Calculated properties

WSSe (P$\bar{3}$m1, No. 164) by PBE+D3(BJ) => calculated bandgap energy 0.73 eV; vs measured: WSSe (P3m1): optical gap = 1.84 eV (film, 1 layer, photoluminescence band centre)
Sb$_2$STe$_2$ (P3m1, No. 156), -3.6% biaxial strain parallel to (0001) by PBE+D3(BJ) => unit cell dimension a 3.993 Å, c-axis length 29.84 Å, crystal density 6.417 g cm⁻³, mean NN distance 2.888 Å, shortest Te–neighbor distance in the first coordination shell 2.936 Å, largest Te–ligand distance in the first coordination shell 3.138 Å
Mn$_2$SeTe (P$\bar{6}$m2, No. 187) by DFT (PBE) => max. atomic spin moment m$_s$ 4.007 μ_B
MoSSe (P$\bar{6}$m2, No. 187) by GW (G₀W₀@PBE) (remark: doubtful) => calculated E$_g$^dir 1.298 eV
Ni$_3$CuAl$_4$ (R$\bar{3}$m, No. 166) by DFT (r2SCAN) => density of states within about 0.2 eV of the Fermi energy 0.326 states/eV per atom
Rb4GeS4 (P-43m) by vdW-DF2 => hole eff. mass (directional harmonic avg.) 5.545 m_0
Y$_2$ScGaN$_4$ (R$\bar{3}$m, No. 166) by MACE-MPA-0 (machine-learned potential) => elastic stiffness coefficient c$_{44}$ 82.52 GPa
bismuth antimonate (BiSbO$_4$) (Cmmm, No. 65), +2.4% axial strain along [010] at fixed cross-section by DFT (PBE) => total energy per atom referenced to zero strain 4.956 meV per atom, uniaxial stress (+ tensile, − compressive) 4.597 GPa
SnGe3O8 (C2/m), -0.5% biaxial strain in the (001) plane by DFT (PBE) => calculated E$_g$^dir 0.963 eV
ScBa$_2$NbO$_6$ (P4/mmm, No. 123), cell parameters taken from ScPb$_2$NbO$_6$ by MACE-MPA-0 (machine-learned potential) => wavenumber of the lowest-lying optical phonon at the Brillouin zone centre (negative if imaginary) -121.1 cm⁻¹
α-quartz silicon(IV) oxide (P3$_2$21, No. 154), -0.5% biaxial strain parallel to (0001) by PET-OMAD-S+D3(BJ) (machine-learned potential) => total energy per atom referenced to zero strain 0.157 meV per atom, avg. in-plane stress (+ = tension) -0.408 GPa
CrB-type ZrAl by DFT (r2SCAN) => crystal density 5.007 g cm⁻³, mean NN distance 2.764 Å, unit cell dimension a 3.358 Å, unit-cell edge length b 10.90 Å, c-axis length 4.282 Å, average distance from the Zr site to its 13 nearest neighbors 3.131 Å; vs measured: density = 5.02 g/cm³ (X-ray density, Guinier X-ray diffraction), a = 3.353, b = 10.866, c = 4.266 Å (on the paper's own axes)